When neutral V<sub>Ga</sub> in zinc-blende gallium mononitride [F-43m] (simulation box of 32 atoms) is calculated with HSE06@PBE, the calculated largest gap near E<sub>F</sub> is 1.646 eV, the calculated occupied-unoccupied gap is 0.954 eV, the net magnetic moment of the simulation cell (spin only) is 3 μ_B and the highest spin magnetic moment among all atomic sites is 0.224 μ_B. In experiments on undoped GaN (zincblende, F-43m), the band gap is 3.28 eV (0 K).
When Ta substituting for Ti in TiNbGe4 [F222] (16.7% Ta) is calculated with r²SCAN, the lattice parameter a is 5.020 Å, the unit-cell edge length b is 8.706 Å, the unit-cell edge length c is 8.815 Å, the mean distance between the dopant and its 10 nearest neighbours is 2.813 Å and the relative change in volume per atom is 0.198 %.
We ran GGA-PBEsol on ZrNiSi<sub>2</sub>(100) surface [Pmn2<sub>1</sub>] (5.8 Å thick film) and found that its surface formation energy is 1.7 J/m2.
When Al<sub>3</sub>NPAs(010) surface [Imm2] (7.4 Å thick film) is calculated with HSE06@PBE, the VBM depth below vacuum is 5.2 eV.
When 2H-gallium monophosphide(11-20) surface (3.8 Å thick film) is calculated with GLLB-SC, the calculated band gap is 3.4 eV. In experiments on GaP (P63mc), the band gap is 2.19 eV (nanostructure, film, 10 K, photoluminescence excitation).
We ran GGA-PBE on neutral V<sub>H</sub> in NaLiSiH<sub>6</sub> [F-43m] (simulation box of 36 atoms) and found that its calculated largest gap near E<sub>F</sub> is 1.086 eV and its calculated occupied-unoccupied gap is 0.000 eV.
When zinc-blende BP [F-43m] is calculated with GGA-PBEsol, the polycrystalline P-wave velocity is 11.36 km s⁻¹, the S-wave velocity of the polycrystalline material is 7.380 km s⁻¹ and the Debye characteristic temperature from elastic data is 1066 K. Experimentally, it has a Debye temperature of 982 K.
When the (100) surface of KIn4 [I4/mmm] (4.9 Å film) is calculated with DFT-LDA, the work function is 3.7 eV.
We ran WC on Sr<sub>4</sub>HfTiNb<sub>2</sub>O<sub>12</sub> [I4/mmm] and found that its cell volume per atom is 13 Å³/atom.
When 4H-zinc monosulfide(11-20) surface (7.7 Å thick film) is calculated with RPBE, the EA is 3.1 eV. Measurements on ZnS (phase not stated) find an electron affinity of 3.9 eV (300 K).
We ran GGA-PBE on PbGe(11-20) surface [R-3m] (3.4 Å thick film) (remark: doubtful) and found that its density of electronic states g(E) within roughly 0.2 eV on either side of the Fermi level is 0.605 states/eV per atom.
We ran GGA-PBEsol on Sb<sub>Ge</sub> (site 3 of 3) in ordered Ge<sub>1.5</sub>Si<sub>1.5</sub>N<sub>4</sub> [Pm] (on 1 of 6 sublattice sites) and found that its lattice parameter a is 8.070 Å, its unit-cell edge length b is 3.011 Å, its unit-cell edge length c is 7.867 Å, its mean distance between the dopant and its 4 nearest neighbours is 2.031 Å and its relative change in volume per atom is 3.525 %.
When NaBiTe<sub>2</sub>(11-20) surface [R3m] (5.2 Å thick film) is calculated with r²SCAN, the VBM depth below vacuum is 5.4 eV.
When YSeH(11-20) surface [P-6m2] (3.8 Å thick film) is calculated with LAK, the VBM depth below vacuum is 6.0 eV.
We ran HSE06@PBE on N<sub>O</sub> (3-fold site) in monoclinic yttrium orthoniobate (N doping level: 6.25%) and found that its calculated largest gap near E<sub>F</sub> is 2.748 eV, its calculated occupied-unoccupied gap is 2.051 eV, its net magnetic moment of the simulation cell (spin only) is 1 μ_B and its highest spin magnetic moment among all atomic sites is 0.247 μ_B. Experimentally, undoped YNbO4 (C2/c) has an optical gap of 4.3 eV (luminescence excitation spectrum).
When CuPt-ordered Ga<sub>0.5</sub>Al<sub>0.5</sub>As(11-20) surface [R3m] (10.0 Å thick film) is calculated with PW91, the VBM depth below vacuum is 5.1 eV.
We ran PET-MAD-S 1.6 (machine-learned potential) on Ta<sub>2</sub>VC<sub>3</sub>(001) surface [Immm] (4.6 Å thick film) and found that its surface formation energy is 4.0 J/m2.
When W<sub>2</sub>MoSi<sub>6</sub>(100) surface [C2/m] (5.9 Å thick film) is calculated with GGA-PBEsol, the average distance from each atom to its closest neighbor is 2.427 Å, the film thickness measured between the outermost atomic centers is 5.402 Å and the closest atom–atom distance is 2.335 Å.
We ran rev-vdW-DF2 on Co<sub>Si</sub> (next to 4 Ge) in ordered Si<sub>0.5</sub>Ge<sub>0.5</sub> [Amm2] (-1.2% (100) biaxial strain ({110} of the parent cubic lattice), 1 out of 16 replaced) (remark: doubtful: it includes the strain energy of another functional's geometry) and found that its substitution energy is 1.3 eV.
We ran DFT-LDA on CuAl<sub>5</sub> [P2/m] and found that its density of electronic states g(E) within roughly 0.2 eV on either side of the Fermi level is 0.388 states/eV per atom.
We ran PET-OMat-S (machine-learned potential) on neutral V<sub>Ti</sub> in titanium monohydride [Fm-3m] (54-atom simulation cell, H-rich chemical potentials) and found that its E<sub>form</sub> is 0.5 eV.
When the (010) surface of MgIn2 [C2/m] (4.3 Å film) is calculated with PET-OMat-S (machine-learned potential), the surface formation energy is 0.5 J/m2.
When a (101)-cut slab of AgIn<sub>2</sub> (approximately 9 Å thick) is calculated with PBE+D3(BJ), the work function is 4.0 eV.
We ran GGA-PBEsol on N substituting for Si in hexagonal diamond Si [P63/mmc] (under -1.5% of biaxial strain in the (0001) plane, 6.25% N) and found that its calculated occupied-unoccupied gap is 0.000 eV.
When In3AlGa2N6 [P31m] is calculated with r²SCAN, the m<sub>e</sub>* is 0.12 m_e.
We ran HSEsol on ordered Ge<sub>0.5</sub>Si<sub>0.5</sub>O<sub>2</sub>(100) surface [P-42<sub>1</sub>m] (4.3 Å thick film) and found that its EA is 5.0 eV.
When Cd<sub>6</sub>Se<sub>5</sub>Te [R3] is calculated with r²SCAN, the calculated largest gap near E<sub>F</sub> is 1.088 eV and the calculated occupied-unoccupied gap is 1.088 eV.
When an isolated sheet of BiSb<sub>3</sub>Te<sub>6</sub> is calculated with GGA-PBE, the lattice parameter a is 4.338 Å, the unit-cell edge length b is 7.520 Å and the z<sub>max</sub> − z<sub>min</sub> of the atomic positions is 7.479 Å.
We ran GGA-PBE on Zr<sub>2</sub>Ni<sub>2</sub>In(100) surface [P4/mbm] (7.2 Å thick film) and found that its work function is 3.8 eV.
When a neutral Li interstitial in CdI2-type MgBr2 [P-3m1] (under -0.5% of biaxial strain in the (0001) plane, 27-atom cell) is calculated with PBE+D3(BJ), the largest displacement magnitude among host-lattice atoms is 0.172 Å.
When Te substituting for S (site 4 of 4) in a sheet of Mo3S4Se2 (1 in 12) is calculated with DFT-LDA, the lattice parameter a is 3.177 Å, the unit-cell edge length b is 16.50 Å, the z<sub>max</sub> − z<sub>min</sub> of the atomic positions is 3.645 Å, the mean distance between the dopant and its 3 nearest neighbours is 2.681 Å and the change in the in-plane area per atom is 1.007 %.
We ran SevenNet-0 (machine-learned potential) on Pb<sub>Zr</sub> in ZrSnTe [P4/nmm] (on 1 of 8 sublattice sites) and found that its substitution energy is 2.2 eV.